With GGA-PBEsol, we obtain for tetragonal Be3B2O6 in P42/mnm a D_calc of 3.160 g cm⁻³, a mean nearest-neighbour distance of 1.541 Å, an a-axis lattice constant of 4.337 Å, a unit cell dimension c of 8.082 Å and a mean separation ⟨d⟩ between beryllium and its 6 closest neighbors of 1.960 Å.

With GGA-PBEsol, we obtain for orthorhombic ZnIn2Se4 in Aem2 a D_calc of 5.471 g cm⁻³, a mean nearest-neighbour distance of 2.519 Å, an a-axis lattice constant of 8.034 Å, a b-axis length of 8.043 Å, a unit cell dimension c of 11.48 Å and a mean separation ⟨d⟩ between zinc and its 4 closest neighbors of 2.464 Å. Experimentally, ZnIn2Se4 (defect chalcopyrite, I-4) has a density of 5.44 g/cm³.

Calculations on Mg5ZnAl4N8 in P1 with r²SCAN yield a D_calc of 3.408 g cm⁻³, a mean nearest-neighbour distance of 1.946 Å, an a-axis lattice constant of 5.490 Å, a b-axis length of 6.258 Å, a unit cell dimension c of 6.261 Å and a mean separation ⟨d⟩ between magnesium and its 6 closest neighbors of 2.304 Å.

With r²SCAN, we obtain for AlInGa6N8 in P1 a D_calc of 5.922 g cm⁻³, a mean nearest-neighbour distance of 1.938 Å, an a-axis lattice constant of 6.145 Å, a b-axis length of 6.151 Å, a unit cell dimension c of 6.447 Å and a mean separation ⟨d⟩ between indium and its 4 closest neighbors of 2.104 Å.

With GGA-PBE, we obtain for monoclinic HfZrSiGeO8 in Pm a D_calc of 5.950 g cm⁻³, a mean nearest-neighbour distance of 1.798 Å, an a-axis lattice constant of 5.548 Å, a b-axis length of 3.698 Å, a unit cell dimension c of 6.944 Å and a conventional unit cell angle β of 102.5 deg.

Calculations on monoclinic SnHf3O8 in C2/m with GGA-PBE yield a D_calc of 8.522 g cm⁻³, a mean nearest-neighbour distance of 2.092 Å, an a-axis lattice constant of 9.709 Å, a b-axis length of 6.467 Å, a unit cell dimension c of 4.855 Å and a conventional unit cell angle β of 90.35 deg.

With PBE+D3(BJ), we obtain for Bi2Sb2STeSe4 in Cm a D_calc of 6.790 g cm⁻³, a mean nearest-neighbour distance of 2.861 Å, an a-axis lattice constant of 19.27 Å, a b-axis length of 4.094 Å, a unit cell dimension c of 7.093 Å and a conventional unit cell angle β of 96.52 deg.

Calculations on orthorhombic RbAg2I3 in Cmcm with GGA-PBEsol yield a D_calc of 5.079 g cm⁻³, a mean nearest-neighbour distance of 2.965 Å, an a-axis lattice constant of 11.03 Å, a b-axis length of 14.07 Å, a unit cell dimension c of 5.744 Å and a mean separation ⟨d⟩ between rubidium and its 8 closest neighbors of 3.801 Å.

Calculations on cubic ordered Al0.75Ga0.25As in P-43m with GGA-PBE yield a D_calc of 3.961 g cm⁻³, a mean nearest-neighbour distance of 2.482 Å, an a-axis lattice constant of 5.737 Å, a mean separation ⟨d⟩ between aluminum and its 4 closest neighbors of 2.481 Å and a mean separation ⟨d⟩ between gallium and its 4 closest neighbors of 2.493 Å.

Calculations on cubic ordered CuI0.25Cl0.75 in P-43m with GGA-PBEsol yield a D_calc of 4.971 g cm⁻³, a mean nearest-neighbour distance of 2.340 Å, an a-axis lattice constant of 5.461 Å, a mean separation ⟨d⟩ between iodine and its 4 closest neighbors of 2.543 Å and a mean separation ⟨d⟩ between chlorine and its 4 closest neighbors of 2.311 Å.

Calculations on rhombohedral NaLi2AgCl4 in R3m with GGA-PBEsol yield a D_calc of 3.170 g cm⁻³, a mean nearest-neighbour distance of 2.636 Å, an a-axis lattice constant of 3.745 Å, a unit cell dimension c of 37.07 Å, a mean separation ⟨d⟩ between lithium and its 6 closest neighbors of 2.587 Å and a mean separation ⟨d⟩ between sodium and its 6 closest neighbors of 2.746 Å.

Calculations on cubic Si4GeC3 in P-43m with GGA-PBEsol yield a D_calc of 3.639 g cm⁻³, a mean nearest-neighbour distance of 1.991 Å, an a-axis lattice constant of 4.654 Å, a mean separation ⟨d⟩ between germanium and its 4 closest neighbors of 2.201 Å and a mean separation ⟨d⟩ between carbon and its 4 closest neighbors of 1.961 Å.

With DFT-LDA, we obtain for HfTiO4 in I41/amd a D_calc of 6.863 g cm⁻³, a mean nearest-neighbour distance of 1.834 Å, an a-axis lattice constant of 6.691 Å, a unit cell dimension c of 6.277 Å and a mean separation ⟨d⟩ between titanium and its 4 closest neighbors of 1.785 Å. In the lab, HfTiO4 (Pbcn) shows a density of 7.21 g/cm³.

Calculations on triclinic ReWMo2P4As4 in P1 with GGA-PBEsol yield a D_calc of 8.783 g cm⁻³, a mean nearest-neighbour distance of 2.356 Å, an a-axis lattice constant of 5.922 Å, a b-axis length of 6.074 Å, a unit cell dimension c of 6.076 Å and a mean separation ⟨d⟩ between tungsten and its 7 closest neighbors of 2.523 Å.

Calculations on monoclinic In2AlGaMg2O8 in Pm with GGA-PBE yield a D_calc of 5.059 g cm⁻³, a mean nearest-neighbour distance of 1.976 Å, an a-axis lattice constant of 5.806 Å, a b-axis length of 3.348 Å, a unit cell dimension c of 8.711 Å and a conventional unit cell angle β of 102.9 deg.

With GGA-PBE, we obtain for trigonal RbK2AgCr2O8 in P-3m1 a D_calc of 3.477 g cm⁻³, a mean nearest-neighbour distance of 1.957 Å, an a-axis lattice constant of 5.989 Å, a unit cell dimension c of 7.742 Å, a nearest-neighbor distance averaged over K atoms of 2.684 Å and a nearest-neighbor distance averaged over Rb atoms of 3.029 Å.

With GGA-PBEsol, we obtain for Sc2Ga4YAlN8 in I-4m2 a D_calc of 4.858 g cm⁻³, a mean nearest-neighbour distance of 1.973 Å, an a-axis lattice constant of 6.644 Å, a unit cell dimension c of 9.243 Å, a mean separation ⟨d⟩ between aluminum and its 4 closest neighbors of 1.954 Å and a mean separation ⟨d⟩ between yttrium and its 4 closest neighbors of 2.161 Å.

With GGA-PBEsol, we obtain for monoclinic InGa2Al2P5 in Pm a D_calc of 3.624 g cm⁻³, a mean nearest-neighbour distance of 2.372 Å, an a-axis lattice constant of 6.783 Å, a b-axis length of 3.921 Å, a unit cell dimension c of 16.12 Å and a conventional unit cell angle β of 98.05 deg.

Calculations on monoclinic In6As2Sb3P in Cm with GGA-PBE yield a D_calc of 6.385 g cm⁻³, a mean nearest-neighbour distance of 2.782 Å, an a-axis lattice constant of 6.104 Å, a b-axis length of 5.862 Å, a unit cell dimension c of 17.95 Å and a conventional unit cell angle β of 90.77 deg.

With GGA-PBEsol, we obtain for orthorhombic CoAgSiGe in Pmc21 a D_calc of 7.657 g cm⁻³, a mean nearest-neighbour distance of 2.348 Å, an a-axis lattice constant of 3.449 Å, a b-axis length of 6.307 Å, a unit cell dimension c of 5.334 Å and a mean separation ⟨d⟩ between silicon and its 2 closest neighbors of 2.279 Å.

With GGA-PBE, we obtain for hexagonal CsRbNi2Cl6 in P-6m2 a D_calc of 3.342 g cm⁻³, a mean nearest-neighbour distance of 2.658 Å, an a-axis lattice constant of 7.244 Å, a unit cell dimension c of 5.996 Å, a mean separation ⟨d⟩ between rubidium and its 12 closest neighbors of 3.698 Å and a mean separation ⟨d⟩ between cesium and its 12 closest neighbors of 3.700 Å.

With PBE+D3(BJ), we obtain for trigonal Tl6Al5GaS3Se9 in P31m a D_calc of 5.782 g cm⁻³, a mean nearest-neighbour distance of 2.553 Å, an a-axis lattice constant of 6.711 Å, a unit cell dimension c of 16.48 Å, a mean separation ⟨d⟩ between gallium and its 4 closest neighbors of 2.602 Å and a mean separation ⟨d⟩ between aluminum and its 4 closest neighbors of 2.519 Å.

With GGA-PBE, we obtain for monoclinic Cs2SnPbCl3Br3 in Pm a D_calc of 4.048 g cm⁻³, a mean nearest-neighbour distance of 3.021 Å, an a-axis lattice constant of 7.978 Å, a b-axis length of 6.037 Å, a unit cell dimension c of 7.989 Å and a conventional unit cell angle β of 91.55 deg.

Calculations on Sc3AlGa4S12 in R3 with GGA-PBE yield a D_calc of 3.463 g cm⁻³, a mean nearest-neighbour distance of 2.404 Å, an a-axis lattice constant of 6.323 Å, a unit cell dimension c of 34.29 Å, a mean separation ⟨d⟩ between scandium and its 6 closest neighbors of 2.570 Å and a mean separation ⟨d⟩ between aluminum and its 6 closest neighbors of 2.441 Å.

With GGA-PBE, we obtain for WO2 in P21/c a D_calc of 11.73 g cm⁻³, a mean nearest-neighbour distance of 2.038 Å, an a-axis lattice constant of 4.846 Å, a b-axis length of 4.560 Å, a unit cell dimension c of 5.743 Å and a conventional unit cell angle β of 105.5 deg. When it is measured, the density is 10.82 g/cm³ (δ, theoretical (X-ray) density) and a = 5.557, b = 4.899 Å (single crystal, 104 K, synchrotron single-crystal X-ray diffraction, on the paper's own axes).

Calculations on rhombohedral NaLiTaNbO6 in R3 with GGA-PBEsol yield a D_calc of 5.850 g cm⁻³, a mean nearest-neighbour distance of 1.974 Å, an a-axis lattice constant of 5.344 Å, a unit cell dimension c of 13.77 Å, a mean separation ⟨d⟩ between lithium and its 6 closest neighbors of 2.213 Å and a mean separation ⟨d⟩ between sodium and its 6 closest neighbors of 2.413 Å.

Calculations on monoclinic Mg5ZnSi2O10 in C2/m with GGA-PBE yield a D_calc of 3.453 g cm⁻³, a mean nearest-neighbour distance of 1.814 Å, an a-axis lattice constant of 9.202 Å, a b-axis length of 9.111 Å, a unit cell dimension c of 4.624 Å and a conventional unit cell angle β of 90.09 deg.

Calculations on monoclinic Mg2ZnCdTe4 in Pm with GGA-PBEsol yield a D_calc of 4.759 g cm⁻³, a mean nearest-neighbour distance of 2.711 Å, a mean separation ⟨d⟩ between cadmium and its 4 closest neighbors of 2.805 Å and a mean separation ⟨d⟩ between zinc and its 4 closest neighbors of 2.669 Å.

Calculations on cubic ZrTa3C4 in Pm-3m with GGA-PBEsol yield a D_calc of 12.49 g cm⁻³, a mean nearest-neighbour distance of 2.246 Å, an a-axis lattice constant of 4.493 Å, a mean separation ⟨d⟩ between tantalum and its 6 closest neighbors of 2.246 Å and a mean separation ⟨d⟩ between zirconium and its 6 closest neighbors of 2.246 Å.

Calculations on cubic MgZnIn4S8 in F-43m with GGA-PBE yield a D_calc of 4.236 g cm⁻³, a mean nearest-neighbour distance of 2.499 Å, an a-axis lattice constant of 10.81 Å, a mean separation ⟨d⟩ between magnesium and its 4 closest neighbors of 2.469 Å and a mean separation ⟨d⟩ between zinc and its 4 closest neighbors of 2.427 Å.

With GGA-PBEsol, we obtain for monoclinic GaAl5SbAs5 in Pm a D_calc of 4.064 g cm⁻³, a mean nearest-neighbour distance of 2.471 Å, an a-axis lattice constant of 7.050 Å, a b-axis length of 4.076 Å, a unit cell dimension c of 9.968 Å and a conventional unit cell angle β of 90.09 deg.

Calculations on triclinic Cd3HgZn2Te6 in P1 with GGA-PBEsol yield a D_calc of 6.213 g cm⁻³, a mean nearest-neighbour distance of 2.689 Å, an a-axis lattice constant of 7.757 Å, a b-axis length of 7.765 Å, a unit cell dimension c of 7.781 Å and a mean separation ⟨d⟩ between cadmium and its 4 closest neighbors of 2.805 Å.